Simulation summary

Task: estimate the optB86b-vdW result for LaTe3 (Cmcm, No. 63).
Answer: mean atomic volume 32 Å^3/atom

Task: estimate the rVV10 result for kesterite-type ZnCu2GeSe4.
Answer: mean atomic volume 23 Å^3/atom
When ZnCu2GeSe4 (I-42m) is measured, the volume is 21.73 Å³/atom (diffraction).

Q: What does vdW-DF2 give for C15 Pt2Nd?
A: The mean atomic volume is 22 Å^3/atom.
When Pt2Nd (Fd-3m) is measured, the volume is 18.98 Å³/atom (diffraction).

Q: What does r²SCAN+D4 give for PbB4O7 (Pmn2_1, No. 31)?
A: The mean atomic volume is 8 Å^3/atom.
As measured, it has a volume of 8.58 Å³/atom (293 K, diffraction).

Q: What does DFT (r2SCAN) give for diopside (MgCaSi2O6)?
A: The mean atomic volume is 11 Å^3/atom.
In experiments on it, the volume is 10.93 Å³/atom (10 K, diffraction).

Task: estimate the BEEF-vdW result for Fe2BP3O12 (P6_3/m, No. 176).
Answer: mean atomic volume 12 Å^3/atom
Experiment gives it a volume of 11.49 Å³/atom (293 K, diffraction).